HSE06 run on chalcopyrite GaCuS2 finished: theoretical E_g = 2.15 eV [observed: band gap 2.5 eV (77 K, direct, A transition, E parallel c, wavelength derivative reflectivity)]
HSE06 run on Cs2HfCl6 [Fm-3m] finished: theoretical E_g = 5.53 eV [observed: optical gap 5.6 eV (powder, photoluminescence excitation maximum of the intrinsic 375 nm emission)]
a fit to the RPA's screening (on r²SCAN's bands) run on In2BeS4 [I-42m] finished: screening parameter = 1.23 Å⁻¹
r²SCAN+rVV10 run on vacancy-ordered double perovskite TiCs2Cl6 finished: magnetization M = 0.00 μB per atom
HSE06 run on Ba2SbBr [R-3m] finished: theoretical min. direct gap = 1.57 eV
HSE06 run on chalcopyrite AlAgSe2 finished: theoretical E_g = 2.31 eV [observed: band gap 2.55 eV]
HSE06 run on BiCa2I [R-3m] finished: theoretical E_g = 1.58 eV
r²SCAN+rVV10 run on AgIn2Te3I [Cm] finished: theoretical density = 5.56 g/cm^3, energy above the lowest-energy combination of other phases = 19 meV/atom, cohesive energy per atom = 2.88 eV atom⁻¹